Calculated properties

MACE-MPA-0 (machine-learned potential) run on ordered W0.5Mo0.5Co3 (P-6m2), [11-20] axis strained by +2%, remaining dimensions unchanged finished: ΔE vs. the undeformed cell = 6.243 meV atom⁻¹, uniaxial tensile stress (negative in compression) = 8.357 GPa
PBE run on PbSnTe2 (R-3m) finished: atomic volume = 33.9 A^3/atom
PET-OMat-S+D3(BJ) (machine-learned potential) run on YSc2InN4 (Pmm2) (remark: without LO-TO splitting) finished: highest phonon wavenumber at q = 0 (without LO–TO splitting) = 594 cm⁻¹
mBJ run on ordered MgSe0.75Te0.25 (P3m1) finished: calculated energy band gap = 2.89 eV
HSE06@PBE run on magnesium silicon nitride (R3m) finished: calculated minimum direct band gap = 2.847 eV [experiment: MgSiN2 (Pna21): smallest direct gap = 6.35 eV (film, optical transmittance)]
PBE run on Li2ZrMoO6 (R3) (remark: without LO-TO splitting) finished: highest phonon wavenumber at q = 0 (without LO–TO splitting) = 837 cm⁻¹
PET-OMat-S (machine-learned potential) run on Pd3Ni4Ge4Si (I4mm), +2% (001) biaxial strain, out-of-plane dimension fixed finished: ΔE vs. the undeformed cell = 9.698 meV atom⁻¹, avg. in-plane stress (+ = tension) = 5.211 GPa
PBEsol run on In5Sb4Bi (R3m), uniaxially strained by +1.5% along [0001] finished: unit cell dimension a = 4.627 Å, unit cell dimension c = 57.58 Å, ρ = 5.927 g/cm^3, ⟨dNN⟩ = 2.842 Å, minimum distance from Sb to its nearest neighbors = 2.837 Å, longest center-to-vertex distance in the Sb coordination polyhedron = 2.847 Å